Q: What does DD-RSH-CAM give for half-Heusler PtTiGe [F4̄3m, cubic] (uniaxial strain ∥ [110]: +1.5%, transverse dimensions constant)?
A: The theoretical VBM–CBM gap is 1.33 eV.

Q: What does rev-vdW-DF2 give for trigonal PtSnNbS₆ [P3m1, trigonal] (under an applied pressure of 4 GPa)?
A: The theoretical VBM–CBM gap is 0.00 eV.

Task: estimate the PBEsol result for rhombohedral BiTiO₃ [R3̄c, rhombohedral].
Answer: theoretical VBM–CBM gap 0.00 eV

Q: What does r2SCANh give for tetragonal GaAuCl₄ [I4̄, tetragonal]?
A: The theoretical VBM–CBM gap is 3.33 eV.

Task: estimate the HSE06+D3 result for hexagonal InS [P6₃/mmc, hexagonal] (under an applied pressure of 4 GPa).
Answer: theoretical VBM–CBM gap 1.90 eV
Experiment gives InS (Pnnm) at ambient pressure a band gap of 1.9 eV (single crystal, 300 K, optical measurements).

Q: What does LDA give for tetragonal CS₂ [P4₂/mnm, tetragonal] (+2.25% (001) biaxial strain)?
A: The theoretical VBM–CBM gap is 2.49 eV.

Q: What does SCAN give for MoCoGe [P63/mmc] (at 6 GPa)?
A: The theoretical VBM–CBM gap is 0.00 eV.

Q: What does HSE03 give for tetragonal GaAl₂ZnLa [I4mm, tetragonal] (lattice fixed to that of LaZnAl₂Si)?
A: The theoretical VBM–CBM gap is 0.00 eV.

Task: estimate the MS-PBEl result for rhombohedral BiAu₂TlCl₆ [R3̄, rhombohedral].
Answer: theoretical VBM–CBM gap 2.26 eV

Task: estimate the r2SCAN result for tetragonal Ru₂Si₃ [P4̄c2, tetragonal].
Answer: theoretical VBM–CBM gap 0.53 eV
As measured, it has a band gap of 0.44 eV (tetragonal (high-temperature), high-temperature phase, from resistivity, resistivity vs temperature).

Task: estimate the HSE06 result for tetragonal Rh₅Y₂P₂ [P4/mmm, tetragonal].
Answer: theoretical VBM–CBM gap 0.00 eV

Q: What does HSE06 give for tetragonal GaMn₆Ge [P4/mmm, tetragonal] (+2% (100) biaxial strain)?
A: The theoretical VBM–CBM gap is 0.00 eV.